HSEsol predicts that La2Ir3CuGa4 (P-4m2) (+1% biaxial strain in the (110) plane) has a calculated bandgap energy of 0.00 eV.
PBEsol+DMFT gives TiW4Si3C8 (P3m1) a calculated bandgap energy of 0.00 eV.
DFT (LDA) gives Li<sub>2</sub>HCl (R-3m, rhombohedral) (+3% biaxial strain in the (0001) plane, other dimensions held) a calculated bandgap energy of 3.69 eV.
DFT-HSE06 predicts that LuNa<sub>3</sub>Cl<sub>6</sub> (R3, rhombohedral) has a calculated bandgap energy of 6.80 eV.
LC-ωPBE predicts that Zn2Ti2SnO8 (C2/m) has a calculated bandgap energy of 9.57 eV.
SOGGA11 predicts that Sr2CuPd3P4 (P-4m2) has a calculated bandgap energy of 0.00 eV.
WC gives CaNi2Sb2 (P4/nmm) a calculated bandgap energy of 0.00 eV.
MS1 predicts that GaHf<sub>4</sub>O<sub>8</sub> (F-43m, cubic) has a calculated bandgap energy of 0.00 eV.
LDA+SOC predicts that Ru<sub>2</sub>GeSi (P2<sub>1</sub>, monoclinic) (remark: doubtful: the gap is so narrow that the bands may be crossed or inverted) has a calculated bandgap energy of 0.04 eV. Measurements on RuSi0.5Ge0.5 (alloy, P213) find a band gap of 0.2 eV (electrical transport).
r2SCAN+D3(BJ) gives Zr2SnSSe5 (Cm) (+1.6% biaxial strain in the (001) plane) (remark: doubtful: the gap is so narrow that the bands may be crossed or inverted) a calculated bandgap energy of 0.07 eV.
DFT-HSE06 gives SiS<sub>2</sub> (P6<sub>3</sub>22, hexagonal) a calculated bandgap energy of 2.47 eV.
DFT-HSE06 predicts that Hg<sub>3</sub>Cd<sub>2</sub>S<sub>3</sub>Se<sub>2</sub> (Imm2, orthorhombic) has a calculated bandgap energy of 0.74 eV.
HSE06+D3 predicts that C<sub>6</sub>H<sub>5</sub>NO<sub>2</sub> (P-1, triclinic) has a calculated bandgap energy of 4.51 eV.
DFT (LDA) gives NbMo2Te6 (C2/m) a calculated bandgap energy of 0.00 eV.
N12-SX predicts that AlMg<sub>2</sub>Si<sub>2</sub> (Immm, orthorhombic) has a calculated bandgap energy of 0.00 eV.
DFT-HSE06 predicts that PdFeS<sub>2</sub> (P-6m2, hexagonal) (on the lattice of VPdS2) has a calculated bandgap energy of 0.00 eV.